1. PuAl₄ (I4/mmm): r²SCAN net magnetization 0.00 μ_B/atom
2. AlGa₃Sb₄ strained by −1.6% and capped with AlSb, cation layer first: PBEsol magnitude of ε_barrier 2.15 %
3. Sr₂Pd₂In (C2/c): r²SCAN ρ 6.50 g cm⁻³, signed distance to the hull of all other phases (positive above) -37 meV/atom, E_coh 3.55 eV atom⁻¹, DOS at EF 0.31 per eV per atom
4. TlCdZrF₇ (Cmcm): PET-MAD corrected by r2SCAN, by classical dynamics activation energy for F diffusion in the perfect crystal from MD with a DFT-corrected potential 0.54 eV
5. CuGeP₂ (I4̄2d): r²SCAN cell volume per atom 18.6 Å³ per atom
6. Pt/Ge(110) interface with an interlayer of 2 atomic layers of ZnS: our DFT code (LDA) n-type Schottky barrier height 0.923 eV, log₁₀ of the areal density of midgap states 13.70 per eV and cm², work of separation (WoS) 1.21 J m-2
7. PbCuI₃ (P3m1), orbitals: Cu I Pb: r2SCAN+rVV10 exfoliation energy 15.3 meV/Å², Cu s-projected share of the highest occupied states of the isolated monolayer 0.0 %, Cu d character at the valence band maximum of the free-standing monolayer 56 %, I s-projected share of the highest occupied states of the isolated monolayer 0.0 %, monolayer VBM I(p) fraction 42 %, Pb s-projected share of the highest occupied states of the isolated monolayer 0.0 %
8. Ga₄As₃Sb strained by +0.3%: VASP (HSE06, coarse mesh) log10 of the direct Auger recombination coefficient for electrons -31.71 cm⁶/s, log10 of the direct hole Auger coefficient Cp -28.07 cm⁶/s, intervalley separation from Γ to the lowest X or L valley 0.424 eV
9. LaI2 (P-3m1): r2SCAN+rVV10 cell volume per atom 39.9 Å³ per atom [experimental value: LaI2 (I4/mmm): volume 35.81 Å³/atom (diffraction)]
10. GaAs doped to 10^18.7 cm⁻³ with beryllium and grown at 900 °C with the anion chemical potential a fraction 0 of the way from the anion-poor to the anion-rich limit: our DFT code (r2SCAN) log₁₀(p/cm⁻³) 18.70, acceptor binding energy 0.0202 eV, solute supersaturation Δμ -0.548 eV
11. thorium sesquisulfide (Pnma), (100) face: PBE γ_surf 0.86 J m-2
12. Th2GaAs (R-3m): r²SCAN E_f -0.99 eV atom⁻¹